First-principles data

1. intermetallic NbNi2 [Immm]: vdW-DF-cx volume 13 Å³ per atom
2. ScAlN2 (scandium aluminum nitride) [P4mm]: HSE volume 10 Å³ per atom
3. MnNi7 [Fm-3m]: r2SCAN+rVV10 volume 11 Å³ per atom
4. 1T-NbS2 [P-3m1]: GFN1-xTB (tight binding) volume 15 Å³ per atom
5. Li2BaCaSb2 (lithium barium calcium antimonide) [P-3m1]: MS1 volume 28 Å³ per atom
6. ZrSnO4 (zirconium tin oxide) [Cmmm]: GGA-PBEsol volume 13 Å³ per atom
7. zirconium orthogermanate [I4_1/a], at 10 GPa: LDA volume 10 Å³ per atom; vs observed: ZrGeO4 (I41/a) at ambient pressure: volume = 10.41 Å³/atom (diffraction)
8. B2NP [R3m]: GFN1-xTB (tight binding) volume 9 Å³ per atom
9. HfTi2S6 (hafnium titanium sulfide) [P-31m]: rVV10 volume 21 Å³ per atom
10. In3Se2S2 [C2/m], (001)-plane biaxial strain: -1.5%: LDA volume 22 Å³ per atom
11. SiSe2 [P-3m1]: rVV10 volume 22 Å³ per atom; vs observed: SiSe2 (Ibam): volume = 28.25 Å³/atom (diffraction)
12. Al7P2Bi3Sb2 [R3m]: PET-MAD-S 1.6 (machine-learned potential) volume 28 Å³ per atom
13. Ga4AlAs2Sb3 [Cm]: GGA-PBEsol volume 26 Å³ per atom
14. BaPdGe3 (barium palladium germanide) [Fmm2]: r²SCAN volume 22 Å³ per atom
15. chalcopyrite BeCN2: GGA-PBEsol volume 6 Å³ per atom
16. WCrN (tungsten chromium nitride) [P4/nmm]: r²SCAN volume 11 Å³ per atom
17. intermetallic AlHfZn4 [P6/mmm]: LDA volume 15 Å³ per atom
18. Pb3SiO6 [R-3]: LDA volume 12 Å³ per atom
19. Ga2Al2PSbAs2 [Fmm2]: r²SCAN volume 24 Å³ per atom
20. intermetallic Zr2AgCu [P4mm]: LDA volume 18 Å³ per atom
21. Ga8TeSe7 [P3m1], uniaxially strained by +0.75% along [11-20]: r2SCAN+D3(BJ) volume 25 Å³ per atom
22. Y2LuAlO6 (yttrium lutetium aluminum oxide) [R-3], (10-10)-plane biaxial strain: +1%: GGA-PBEsol volume 12 Å³ per atom
23. TlTeH [P-1], +0.8% biaxial strain in the (100) plane: LDA volume 26 Å³ per atom
24. intermetallic Li5AgCu4 [Cmmm], uniaxially strained by -0.75% along [100]: MACE-MPA-0 (machine-learned potential) volume 14 Å³ per atom
25. In2Al2NSb3 [Amm2]: HSE volume 28 Å³ per atom
26. tungsten dioxydifluoride [Pmc2_1]: r2SCAN+rVV10 volume 19 Å³ per atom
27. intermetallic Mg3Ga [Pm-3m]: LDA volume 19 Å³ per atom
28. Sr2Mn2SnGe (strontium manganese tin germanide) [Imma]: PET-OMat-S (machine-learned potential) (remark: not the ground state) volume 27 Å³ per atom
29. MgScTiCSn [Pmmm]: r2SCAN+rVV10 volume 17 Å³ per atom
30. La2Al2SeS3 [Pm]: AM05 volume 21 Å³ per atom
31. CsNdS2 (cesium neodymium sulfide) [P6_3/mmc], (0001)-plane biaxial strain: +1.5%: r²SCAN volume 32 Å³ per atom
32. Cd2Sn2BiAs3 (cadmium tin bismuth arsenide) [C2]: r2SCAN+rVV10 volume 30 Å³ per atom